DFT results

* ordered Ba0.5Ca0.5SnO3 (space group P4/mmm, tetragonal): PBE density ρ 6.058 g cm⁻³, average nearest-neighbor distance 2.217 Å, unit-cell parameter a 4.123 Å, unit-cell edge length c 8.238 Å, ⟨dNN⟩ (Ba site, 12-fold coordination) 2.960 Å
* Ca1 F2 (space group Fm-3m, cubic): PBEsol calculated minimum vertical band gap 7.474 eV; vs expt.: smallest direct gap 12.1 eV (far-UV reflectance)
* Ag1 Sb1 Te2 (space group P4_2/mmc, tetragonal): r²SCAN heat of formation 0.1 eV per atom; vs expt.: Ag1 Sb1 Te2 (Fm-3m): formation enthalpy -44.5 kJ/mol, or -0.115 eV/atom (298 K, EMF)
* ordered ZnSe0.5Te0.5 (space group R3m, rhombohedral): PBEsol mh* (harmonic average over directions) 0.180 m_e, GH 25.90 GPa, Young's modulus (Voigt–Reuss–Hill average) 67.35 GPa, elastic constant C11 96.14 GPa, elastic constant C12 38.00 GPa
* Fe3Co2Pt (space group P-3m1): EAM (force field) volume 11 Å³/atom
* ordered Ga0.8Al0.2P0.2As0.8 (space group I-4m2, tetragonal): GFN1-xTB (tight binding) volume 23 Å³/atom
* Ce3 Hf1 O8 (space group P4/mmm, tetragonal): PBE+U+D3(BJ)-ATM volume 13 Å³/atom
* AgCu7O4 (space group C2/m), +1.5% biaxial strain in the (001) plane: PBE (remark: doubtful) mh* (harmonic average over directions) 2.062 m_e
* rock-salt MgS (space group Fm-3m), +1.5% biaxial strain in the (001) plane: BLYP+D3 E_strained − E_unstrained 3.917 meV atom⁻¹, ⟨σ∥⟩ (tension positive) 2.186 GPa
* Li1 N1 O3 (space group R-3c, rhombohedral), +1.5% strain applied along the [11-20] axis: PBEsol wavenumber of the lowest-lying optical phonon at the Brillouin zone centre (negative if imaginary) 126.8 cm^-1, mean electronic dielectric constant ε∞ 2.703, n_avg (long-wavelength limit, mean over directions) 1.644; vs expt.: unstrained Li1 N1 O3 (R-3c): refractive index 1.735 (at 589 nm, in the basal plane)
* ordered KLi4Ta0.5Nb0.5O5 (space group P1, triclinic), under biaxial strain of +0.8% in the (010) plane: LDA maximum first-shell bond length around tantalum 2.294 Å, (010) out-of-plane strain -0.324 %
* C1 O8 Si3 (space group P3m1, trigonal): PBEsol heat of formation -2.2 eV per atom
* Hf2 Mo3 N5 (space group R-3m, rhombohedral): PBEsol (remark: doubtful) D(E) averaged from about 0.2 eV below to about 0.2 eV above EF 0.564 states/eV per atom
* Ge2 Si2 Ta1 W1 (space group P4mm, tetragonal): PET-MAD-S 1.6 (machine-learned potential) volume 15 Å³/atom
* LiNbO3-type MgTiO3: PBE (remark: doubtful) average electron effective mass 1.83 m_e
* Co1 Ga3 (space group P4_2/mnm, tetragonal), -2% strain applied along the [100] axis: PBE unit-cell edge length c 6.539 Å, density ρ 7.034 g cm⁻³, average nearest-neighbor distance 2.366 Å, shortest Ga–neighbor distance in the first coordination shell 2.345 Å, maximum first-shell bond length around gallium 2.908 Å, average transverse strain 0.593 %; vs expt.: unstrained Co1 Ga3 (tetragonal, P42/mnm): a = 6.23, c = 6.431 Å
* Mo1 S1 Sn1 Te3 (space group P3m1, trigonal): r²SCAN+rVV10 calculated bandgap energy 0.0 eV
* Ba3 O9 Ti2 Zr1 (space group Pmm2, orthorhombic), at a pressure of 16 GPa: HSE06 calculated bandgap energy 3.6 eV
* Cu2 O4 Sn1 Zn1 (space group P-3m1, trigonal), (0001)-plane biaxial strain: -1.5%, cell clamped out of plane: PBEsol D(E) averaged from about 0.2 eV below to about 0.2 eV above EF 0.551 states/eV per atom, E_strained − E_unstrained 4.831 meV atom⁻¹, ⟨σ∥⟩ (tension positive) -3.435 GPa
* Bi1 F1 O1 (space group Fddd, orthorhombic): PBEsol volume 15 Å³/atom; vs expt.: Bi1 F1 O1 (P4/nmm): volume 14.66 Å³/atom (diffraction)
* Ge2 Se2 Sn1 Te1 (space group P3m1, trigonal): rev-vdW-DF2 heat of formation -0.3 eV per atom
* ordered VS0.5Se0.5Te (space group Cm, monoclinic): LDA (remark: doubtful: it includes the strain energy of another functional's geometry) heat of formation -0.6 eV per atom
* Co3 Ge2 Si1 Ti3 (space group P-6, hexagonal): SevenNet-l3i5 (machine-learned potential) GH 56.59 GPa, Young's modulus (Voigt–Reuss–Hill average) 151.4 GPa, elastic constant C11 211.9 GPa, elastic constant C12 111.0 GPa, elastic constant C13 133.4 GPa, elastic constant C33 231.3 GPa
* Pb1 Si11 (space group P3m1, trigonal): LDA (remark: doubtful) D(E) averaged from about 0.4 eV below to about 0.4 eV above EF 0.115 states/eV per atom
* ordered Cd0.5Zn0.5Te (space group Pmc2_1, orthorhombic): PET-MAD-S 1.6 (machine-learned potential) K0 42 GPa
* O1 Zn1: TPSS volume 12 Å³/atom; vs expt.: volume 11.90 Å³/atom (293 K, diffraction)
* Al1 N1, +2.4% strain applied along the [11-20] axis: PET-OMat-S+D3(BJ) (machine-learned potential) E_strained − E_unstrained 5.895 meV atom⁻¹, longitudinal stress in uniaxial tension (+) or compression (−) 7.288 GPa
* Ag: PBE unit-cell parameter a 4.147 Å, density ρ 10.04 g cm⁻³, average nearest-neighbor distance 2.933 Å, shortest Ag–neighbor distance in the first coordination shell 2.933 Å, maximum first-shell bond length around silver 2.933 Å; vs expt.: a = 4.06 Å (fcc), density 10.5 g/cm³ (pure)
* Se1 Te1 (space group P3_221, trigonal), under biaxial strain of -1.6% in the (0001) plane: LDA wavenumber of the lowest-lying optical phonon at the Brillouin zone centre (negative if imaginary) 43.95 cm^-1
* As2 Fe1 O7 Rb2 (space group Cc, monoclinic): r²SCAN net magnetization 0.0 μB/atom
* ordered Ru2Ge0.5Si0.5 (space group P-6m2, hexagonal), at a pressure of 4 GPa: PBEsol volume strain εV -1.513 %
* Ge6 Si5 Sn1 (space group Pm, monoclinic), +1.6% strain applied along the [100] axis: GLLB-SC calculated bandgap energy 0.5 eV